DFT results

At the MACE-MPA-0 (machine-learned potential) level, rhombohedral ordered Sn2SbBr0.75Cl0.25 [R-3m] shows a volume of 31.7 Å³/atom. According to DFT (PBEsol), orthorhombic WVO4 [Pmn21] has a volume of 10.4 Å³/atom. According to DFT (PBE), tetragonal NaLaZr2O6 [I-42m] has a volume of 13.8 Å³/atom. According to DFT-LDA, monoclinic Se2SiO6 [P21/c] has a volume of 12.3 Å³/atom. When HfO2 (P21/c) is measured, the volume is 11.53 Å³/atom (diffraction). According to SevenNet-0 (machine-learned potential), monoclinic hafnia has a volume of 11.6 Å³/atom. According to r²SCAN+D3(BJ), monoclinic ordered Sn0.75Ge0.25Se2 [P2/m] has a volume of 25.5 Å³/atom. At the DFT (PBEsol) level, TiTaSi4 [F222] shows a volume of 14.1 Å³/atom. According to SevenNet-l3i5 (machine-learned potential), tetragonal Fe5CuPd2N2 [I4/mmm] has a volume of 11.6 Å³/atom. At the PET-MAD-S 1.6 (machine-learned potential) level, monoclinic TiNbCN [C2/m] shows a volume of 10.5 Å³/atom. According to DFT-LDA, cubic Ga4PN3 [P-43m] has a volume of 13.1 Å³/atom. According to PET-OMAD-S (machine-learned potential), MgCdTe2 [R3m] has a volume of 33.8 Å³/atom. At the DFT-LDA level, monoclinic ordered Cs2PbSn0.5Ge0.5I6 [Pm] shows a volume of 40.0 Å³/atom. In experiments on KInTe2 (I4/mcm), the volume is 33.53 Å³/atom (diffraction). At the PBEsol+D3(BJ) level, tetragonal KInTe2 [I4/mcm] shows a volume of 30.6 Å³/atom. At the GFN1-xTB (tight binding) level, orthorhombic ordered In0.6Ga0.4P [Imm2] shows a volume of 24.4 Å³/atom. At the DFT (PBE) level, ScMnAu4 [C2/m] shows a volume of 17.8 Å³/atom. In the lab, NiGe (Pnma) shows a volume of 13.40 Å³/atom (diffraction). At the DFT-LDA level, orthorhombic nickel germanide shows a volume of 12.8 Å³/atom.